First-principles data

Compound  Symmetry  System  Method  Remark  Result  experimental value
VInF3  Pm-3m  -2% biaxial strain in the (111) plane  PBEsol+DMFT  -  maximum dynamically screened moment of a d shell in the paramagnetic state 2.950 Bohr magnetons; maximum equal-time d-shell moment 2.990 Bohr magnetons  -
tetragonal TiPt$_2$Cu  I4/mmm  -  AM05  doubtful: it includes the strain energy of another functional's geometry  ΔH$_f$ -0.76 eV atom⁻¹  -
TiSn2SSe5  P3m1  -  r²SCAN+rVV10  doubtful: the gap is so narrow that the bands may be inverted  reciprocal of the direction-averaged inverse hole effective mass 0.174 m_e  -
Cu3Au-type Pd$_3$Sn  -  -  HISS  without LO-TO splitting  highest optical phonon frequency at Γ 205 cm⁻¹  -
KLiMg3O4  Cm  -  DFT-LDA  -  atomic volume 11.7 Å³/atom  -
cubic LiVCoAl  F-43m  -  HSE06 hybrid DFT  -  ΔH$_f$ -0.14 eV atom⁻¹  -
trigonal GeI$_2$  P3m1  -  HSE06 hybrid DFT  -  calculated band-gap energy 2.59 eV  GeI2 (P-3m1): band gap 2.59 eV (optical measurement)
cubic Ag$_3$Pd  Pm-3m  constrained to the Ag$_3$Cu lattice  EAM (force field)  -  lowest optical phonon frequency at Γ (imaginary shown as negative) 123.0 cm⁻¹  -